DFT results

Calculations on NiPdCoMn (space group Pmm2) (-1% biaxial strain parallel to (010)) with GGA-PBEsol yield a magnetic moment of 1.52 μB/atom.
With rev-vdW-DF2, we obtain for GeC (space group P63/mmc) (at 1 GPa) (remark: without LO-TO splitting) a highest zone-center phonon of 849 cm-1.
Calculations on Mg2Mn2Nb2O9 (space group P-3c1) with r²SCAN yield a largest spin moment on one atom of 4.490 μB.
Calculations on ordered W0.5Mo0.5O3 (space group Imma) (+0.5% biaxial strain parallel to (100)) with r²SCAN yield a lattice constant a of 7.482 Å, a lattice constant b of 7.524 Å, a lattice constant c of 8.080 Å, a density of 5.488 g/cm³, a mean distance to the nearest neighbour of 1.813 Å and a shortest distance from Mo to its first shell of neighbours of 1.718 Å.
With GGA-PBE, we obtain for NbAlMg2O6 (space group R3) (ordered R3 structure with 77% unlike-atom pairs) an energy relative to the R3 order with 46% unlike pairs of 25.30 meV/atom.
In experiments on unstrained SiC (β (cubic, diamond-type), F-43m), the band gap is 2.2 eV. With HSE, we obtain for β-SiC (+3% biaxial strain parallel to (111)) a theoretical band gap of 2.07 eV.
With r²SCAN, we obtain for CoSO4 (space group Cmcm) (at 4.5 GPa) a magnetic moment of 0.50 μB/atom.
With GGA-PBE, we obtain for ordered Al1.75In0.25NP (space group Cm) (+3% biaxial strain parallel to (010)) a lattice constant a of 11.92 Å, a lattice constant b of 6.908 Å, a lattice constant c of 8.614 Å, a density of 3.080 g/cm³, a mean distance to the nearest neighbour of 2.082 Å and a shortest distance from P to its first shell of neighbours of 2.343 Å.
With vdW-DF, we obtain for GaZn2Li2Sb (space group R3m) a formation energy of -0.27 eV/atom.
As measured, Ag2BaS2 (P-3m1) has a volume of 23.97 Å³/atom (diffraction). Calculations on Ag2BaS2 (space group P-3m1) with PBE+D3(BJ) yield a volume of 23.8 Å³/atom.
With r²SCAN, we obtain for Sn2NiPd (space group Pmc21) a volume of 18.1 Å³/atom.
Calculations on LiInTaP3 (space group Ama2) with PET-MAD-S 1.6 (machine-learned potential) (remark: doubtful: it relaxed to a cell whose proportions differ from the given one's by over 8%) yield a formation energy of -0.31 eV/atom.
With GW (G0W0@LDA), we obtain for tetragonal PbTiO3 (space group P4mm) a theoretical band gap of 3.24 eV.
Calculations on ZrCl4 (space group P2/c) with r2SCAN+D3(BJ) (remark: doubtful) yield an electron effective mass of 3.19 m_e.
With GGA-PBEsol, we obtain for HgBa2O3 (space group C2/c) a formation energy of -1.93 eV/atom.
With LDA, we obtain for Al5Ni3CoRu (space group Amm2) a density of states within about 0.2 eV of the Fermi level of 0.570 states/eV per atom, a spin polarisation near the Fermi level of -1.31 % and a largest spin moment on one atom of 0.178 μB.
Calculations on PtSnS4 (space group C2/m) (+2% biaxial strain parallel to (100), zero out-of-plane strain) with PBE0@PBE yield a theoretical band gap of 1.79 eV.
Calculations on ordered W0.25Mo0.75Te2 (space group Imm2) with HSEsol yield a theoretical smallest direct gap of 1.342 eV.
With PBE+D3(BJ), we obtain for SnTaS4 (space group P-3m1) a density of states within about 0.2 eV of the Fermi level of 0.314 states/eV per atom.
With GGA-PBEsol, we obtain for Nb2Zr2HfN5 (space group I4mm) (at 5 GPa) a change in volume of -1.625 %.
With HSE06@PBE, we obtain for a 2D sheet of SnSe2 (+2% equibiaxial in-plane strain) an ionization potential of 6.67 eV.
Calculations on TiVO4 (space group P21/c) with GGA-PBE yield a magnetic moment of 0.17 μB/atom.
Experiment gives YIn3 (Pm-3m) a volume of 24.33 Å³/atom (diffraction). Calculations on AuCu3-type YIn3 (space group Pm-3m) with PET-OMat-S (machine-learned potential) yield a volume of 25.3 Å³/atom.
With r²SCAN, we obtain for ordered CdS0.5Se0.5 (space group P3m1) a theoretical band gap of 1.23 eV.